DFT results

Calculations on a (001)-oriented surface of tetragonal V5SiC2 [I4/mcm] with r²SCAN yield a WF of 4.8 eV.
Calculations on a (100)-oriented surface of orthorhombic Ca2Zn5Si [Cmcm] with r²SCAN yield a WF of 3.9 eV.
With r²SCAN, we obtain for the (10-10) surface of Ti2IrAl3 [P63/mmc] a WF of 4.0 eV.
Calculations on a (11-2)-oriented surface of monoclinic Ti5Ta2Nb5 [C2/m] with r²SCAN yield a WF of 3.6 eV.
Calculations on a (10-10)-oriented surface of trigonal Zn17MnW18N36 [P-3m1] with r²SCAN yield a WF of 3.8 eV.
With r2SCAN+D4, we obtain for a (0001)-oriented surface of rhombohedral Tb2SBr2 [R-3m] a WF of 3.8 eV.
Calculations on the (111) surface of Nb6AlSn [Pm-3] with r²SCAN yield a WF of 3.8 eV.
As measured, Mo (bcc, Im-3m) has a work function of 4.6 eV (single crystal, (211) face, clean surface, relative to the tip's average work function, probe-hole field emission microscopy). With r2SCAN+rVV10, we obtain for a (211)-oriented surface of cubic molybdenum [Pm-3n] a WF of 4.3 eV.
Calculations on a (211)-oriented surface of tetragonal Y2InGe2 [P4/mbm] with r²SCAN yield a WF of 3.9 eV.
With r²SCAN, we obtain for a (311)-oriented surface of cubic diniobium carbide [Fd-3m] a WF of 4.0 eV.
With r²SCAN, we obtain for a (010)-oriented surface of orthorhombic ZrInSn [Cmcm] a WF of 4.0 eV.
Experimentally, Y2C (R-3m) has a work function of 2.9 eV (polycrystal, photoelectron spectroscopy). With LDA, we obtain for the (10-14) surface of Y2C [R-3m] a WF of 3.0 eV.
Calculations on a (001)-oriented surface of tetragonal Hf4TiN4 [I4/m] with r²SCAN yield a WF of 2.8 eV.
Calculations on the (001) surface of ZrGeTe [P4/nmm] with r2SCAN+rVV10 yield a WF of 4.8 eV.
With r²SCAN, we obtain for a (211)-oriented surface of tetragonal GdTl [P4/mmm] a WF of 3.3 eV.
Calculations on a (100)-oriented surface of tetragonal CaPd2Ag [I4/mmm] with PBEsol yield a WF of 3.8 eV.
With r2SCAN+rVV10, we obtain for a (10-14)-oriented surface of rhombohedral TaNbC2 [R-3m] a WF of 3.7 eV.
With r²SCAN, we obtain for the (101) surface of La2Au3Ge [Fmmm] a WF of 3.1 eV.
With r²SCAN, we obtain for a (100)-oriented surface of monoclinic CoGaGe [P21/m] (non-spin-polarized) a WF of 4.6 eV.
Calculations on a (110)-oriented surface of tetragonal La2MgCu2 [P4/mbm] with r²SCAN yield a WF of 3.2 eV.
With r²SCAN, we obtain for the (110) surface of MnPtZn2 [Fm-3m] a WF of 4.7 eV.
Calculations on the (101) surface of Sc6As2S [C2/m] with r²SCAN yield a WF of 3.0 eV.
Calculations on a (301)-oriented surface of tetragonal CaPd4Sn2 [P42/mnm] with r²SCAN yield a WF of 4.0 eV.
With r²SCAN, we obtain for a (023)-oriented surface of orthorhombic GdMg2Cu [Cmcm] a WF of 3.4 eV.
Calculations on the (0001) surface of Zr5Sb3S [P63/mcm] with r²SCAN yield a WF of 3.4 eV.
With r²SCAN, we obtain for a (110)-oriented surface of B2 LiAg a WF of 3.4 eV.
With r²SCAN, we obtain for a (11-20)-oriented surface of rhombohedral Hf2AuAl3 [R-3m] a WF of 4.4 eV.
With r2SCAN+rVV10, we obtain for the (101) surface of TmNb2Al4 [I4/mmm] a WF of 4.6 eV.
With r²SCAN, we obtain for the (201) surface of V6GeSi [Pm-3] a WF of 4.3 eV.
Calculations on a (110)-oriented surface of tetragonal Ta2ZnGa2Al3 [P-4m2] with r²SCAN yield a WF of 4.2 eV.
With PBEsol, we obtain for the (100) surface of Al5Ge [Cmmm] a WF of 4.2 eV.
With r²SCAN, we obtain for a (110)-oriented surface of tetragonal LiY2Si2 [P4/mbm] a WF of 2.9 eV.